Calculated properties

Fr₂NaI (space group #123) by HSE06 -> calculated SOC-corrected band gap 0.00 eV
YbCdSn (space group P-62m) by HSE06 -> calculated SOC-corrected band gap 0.00 eV; vs experimental value: band gap 0 eV (a metal, no gap)
Ba6Bi3O (space group Cmc21) by r2SCAN+rVV10 -> calculated SOC-corrected band gap 0.00 eV
Ca2Pt3Ge5 (space group Ibam) by r2SCAN -> calculated SOC-corrected band gap 0.00 eV
Ta4NiRh (space group I422) by r2SCAN -> calculated SOC-corrected band gap 0.00 eV
Mo₂IrPt (space group #47) by r2SCAN -> calculated SOC-corrected band gap 0.00 eV
La₂Mn₃IrSi₄ (space group #115) by r2SCAN -> calculated SOC-corrected band gap 0.00 eV
TaFeRuZn (space group #216) by r2SCAN -> calculated SOC-corrected band gap 0.00 eV
EuTa2O6 (space group P4/mmm) by r2SCAN -> calculated SOC-corrected band gap 0.00 eV
Y₂VIr₄Si₃ (space group #115) by r2SCAN -> calculated SOC-corrected band gap 0.00 eV
Cs₃Pu₄Cl₁₂ (space group #204) by r2SCAN+U -> calculated SOC-corrected band gap 0.00 eV
Sc₃Ir₂Sn₃ (space group #189) by r2SCAN -> calculated SOC-corrected band gap 0.00 eV